| formula | space group | case | functional | remark | result | experimental value |
|---|---|---|---|---|---|---|
| CsKNa$_{2}$Mg$_{4}$P$_{4}$ | I4mm, #107 | - | TASK | - | electron effective mass 0.51 m₀ | - |
| Li$_{2}$HgSiSSe$_{3}$ | Cm, #8 | Cm order with 50% unlike pairs | HSE06 | - | density 4.521 g/cm3; mean NN distance 2.325 Å; cell length a 10.94 Å; unit-cell edge length b 8.310 Å; c-axis lattice parameter 8.269 Å; lattice parameter β (conventional cell) 90.64 degrees | - |
| IrAuS4 | P2/m | - | vdW-DF-cx | - | calculated band gap 0.4 eV | - |
| intermetallic Ti$_{7}$Bi | I4/mmm, #139 | +1.5% biaxial strain in the (110) plane | r2SCAN | - | calculated band gap 0.0 eV | - |
| intermetallic YCd$_{4}$ | Pmma, #51 | - | v2-sregTM | - | D(E) averaged from about 0.2 eV below to about 0.2 eV above E$_{F}$ 0.481 states/eV per atom | - |
| BeSnPSb | Cc | - | SCAN | doubtful: it includes the strain energy of another functional's geometry | formation energy from the elements -0.1 eV/atom | - |
| intermetallic TiNiGa | P$\bar{6}$2m, #189 | - | WC | - | D(E) averaged from about 0.2 eV below to about 0.2 eV above E$_{F}$ 0.620 states/eV per atom | - |
| ZnIn$_{2}$Se$_{4}$ (zinc indium selenide) | R3m, #160 | +3% biaxial strain in the (0001) plane, other dimensions held | HSE06+D3 | - | mean NN distance 2.591 Å; minimum distance from Se to its nearest neighbors 2.464 Å; distance from Se to its farthest first-shell neighbor 2.871 Å | - |
| C$_{5}$H$_{4}$O$_{3}$ | P2$_{1}$/c, #14 | - | r2SCAN+D4 | doubtful | directional harmonic mean hole mass ⟨1/m$_{h}$*⟩⁻¹ 9.110 m₀ | - |
| V$_{2}$MoO$_{8}$ (vanadium molybdenum oxide) | Cmm2, #35 | +2% biaxial strain in the (010) plane | r2SCAN | - | volume per atom 13 Å^3/atom | unstrained V2MoO8 (Cmm2): volume = 13.18 Å³/atom (diffraction) |
| CaCuOS | P6$_{3}$mc, #186 | - | PBEsol | - | volume per atom 16 Å^3/atom | - |
| Mg$_{2}$AuAlTe$_{4}$ (magnesium gold aluminum telluride) | I$\bar{4}$2m, #121 | - | PBEsol | - | elastic-constant Debye temperature T$_{D}$ 176.9 K | - |
| intermetallic Co$_{4}$Pt$_{5}$Cu | P4/mmm, #123 | - | PBEsol | - | formation energy from the elements -0.1 eV/atom | - |
| Mg$_{2}$PdO$_{3}$ (magnesium palladium oxide) | Immm, #71 | - | TM | doubtful: it includes the strain energy of another functional's geometry | formation energy from the elements -1.9 eV/atom | - |
| WTiSn$_{2}$Se$_{8}$ (tungsten titanium tin selenide) | C2/m, #12 | - | PBEsol | - | volume per atom 25 Å^3/atom | - |
| K$_{2}$MnF$_{5}$ (potassium manganese fluoride) | P4/mmm, #123 | - | SOGGA11 | not the ground state | largest on-site spin moment 3.643 μB | - |